{"formula": "Sn2Mg2SeTe3", "sg": "P3m1", "xc": "r²SCAN+rVV10", "directional harmonic mean hole mass ⟨1/mh*⟩⁻¹ [mₑ]": 0.604}
{"formula": "Rb3AlF6", "sg": "No. 139", "xc": "TASK", "remark": "doubtful", "directional harmonic mean hole mass ⟨1/mh*⟩⁻¹ [mₑ]": 8.506}
{"formula": "cubic caesium lead bromide", "case": "+0.5% uniaxial strain along [110]", "experiment": "unstrained CsPbBr3 (Pnma): hole mass = 0.24 m_e (single crystal, angle-resolved photoelectron spectroscopy)", "xc": "GGA-PBEsol", "directional harmonic mean hole mass ⟨1/mh*⟩⁻¹ [mₑ]": 0.131, "elastic strain energy [meV/atom]": 0.038, "uniaxial stress σ (positive in tension) [GPa]": 0.070}
{"formula": "C2H7N3O2", "sg": "No. 2", "case": "at 1 GPa", "xc": "HISS", "remark": "doubtful", "directional harmonic mean hole mass ⟨1/mh*⟩⁻¹ [mₑ]": 2.884}
{"formula": "C14H8N2Se3", "sg": "Pca21", "case": "at 4 GPa", "xc": "r²SCAN+D3(BJ)", "directional harmonic mean hole mass ⟨1/mh*⟩⁻¹ [mₑ]": 3.434}
{"formula": "C10H8Br2Cl2As2Pt", "sg": "P-1", "xc": "rev-vdW-DF2", "remark": "doubtful", "directional harmonic mean hole mass ⟨1/mh*⟩⁻¹ [mₑ]": 1.636}
{"formula": "C22F14", "sg": "P21/c", "xc": "rVV10", "directional harmonic mean hole mass ⟨1/mh*⟩⁻¹ [mₑ]": 2.068}
{"formula": "WMo2S6", "case": "2D sheet, +3% biaxial strain in its plane", "xc": "rev-vdW-DF2", "directional harmonic mean hole mass ⟨1/mh*⟩⁻¹ [mₑ]": 1.925}
{"formula": "TlMgSbBr6", "sg": "No. 149", "xc": "DFT-LDA", "directional harmonic mean hole mass ⟨1/mh*⟩⁻¹ [mₑ]": 1.737}
{"formula": "lanthanum yttriate", "sg": "No. 74", "case": "+1% biaxial strain in the (100) plane", "xc": "HLE16", "directional harmonic mean hole mass ⟨1/mh*⟩⁻¹ [mₑ]": 1.560}
{"formula": "Sb4N6Se", "sg": "No. 58", "xc": "LAK", "directional harmonic mean hole mass ⟨1/mh*⟩⁻¹ [mₑ]": 1.958}
{"formula": "titanium orthosilicate", "sg": "No. 47", "xc": "DFT-LDA", "directional harmonic mean hole mass ⟨1/mh*⟩⁻¹ [mₑ]": 2.000}
{"formula": "ordered CsLaTe0.5Se1.5", "sg": "No. 156", "case": "+3% biaxial strain in the (11-20) plane", "xc": "GGA-PBEsol", "directional harmonic mean hole mass ⟨1/mh*⟩⁻¹ [mₑ]": 0.674, "elastic strain energy [meV/atom]": 11.64, "mean in-plane stress σ∥ (positive = tensile) [GPa]": 1.694}
{"formula": "Cd3Be5S4Se4", "sg": "No. 156", "case": "at 16 GPa", "xc": "r²SCAN", "directional harmonic mean hole mass ⟨1/mh*⟩⁻¹ [mₑ]": 0.411}
{"formula": "ordered PbSe0.5Te0.5", "sg": "No. 8", "xc": "LAK", "directional harmonic mean hole mass ⟨1/mh*⟩⁻¹ [mₑ]": 0.191, "median optical excitation energy [eV]": 2.949}
{"formula": "BaSrScNbO6", "sg": "R3", "xc": "SOGGA", "remark": "doubtful", "directional harmonic mean hole mass ⟨1/mh*⟩⁻¹ [mₑ]": 2.559}
{"formula": "KLiCdSe2", "sg": "No. 12", "xc": "r²SCAN+rVV10", "directional harmonic mean hole mass ⟨1/mh*⟩⁻¹ [mₑ]": 0.639}
{"formula": "Pb2SnZrO6", "sg": "No. 123", "xc": "GGA-PBEsol", "remark": "doubtful", "directional harmonic mean hole mass ⟨1/mh*⟩⁻¹ [mₑ]": 1.623}
{"formula": "Zn3P2O8", "sg": "No. 2", "case": "-1.5% uniaxial strain along [010]", "xc": "N12", "directional harmonic mean hole mass ⟨1/mh*⟩⁻¹ [mₑ]": 2.105}
{"formula": "ordered CdMnS0.5Se1.5", "sg": "No. 1", "case": "+2.4% uniaxial strain along [001]", "xc": "r²SCAN", "directional harmonic mean hole mass ⟨1/mh*⟩⁻¹ [mₑ]": 0.692, "maximum spin magnetic moment on a single atom [Bohr magnetons]": 4.396, "elastic strain energy [meV/atom]": 2.086, "uniaxial stress σ (positive in tension) [GPa]": 1.104}
{"formula": "Cs5AuO2Te", "sg": "P4/mmm", "xc": "DFT-LDA", "remark": "doubtful", "directional harmonic mean hole mass ⟨1/mh*⟩⁻¹ [mₑ]": 1.806}
{"formula": "C8H8Br4", "sg": "No. 14", "case": "+1.5% biaxial strain in the (001) plane", "xc": "rVV10", "directional harmonic mean hole mass ⟨1/mh*⟩⁻¹ [mₑ]": 1.524, "elastic strain energy [meV/atom]": 0.474, "mean in-plane stress σ∥ (positive = tensile) [GPa]": 0.368}
{"formula": "ordered Sr5N2Se0.5S1.5", "sg": "No. 1", "case": "-1% biaxial strain in the (010) plane", "xc": "MS0", "directional harmonic mean hole mass ⟨1/mh*⟩⁻¹ [mₑ]": 2.116}
{"formula": "carbon bisulfide", "sg": "No. 60", "xc": "BEEF-vdW", "directional harmonic mean hole mass ⟨1/mh*⟩⁻¹ [mₑ]": 1.789}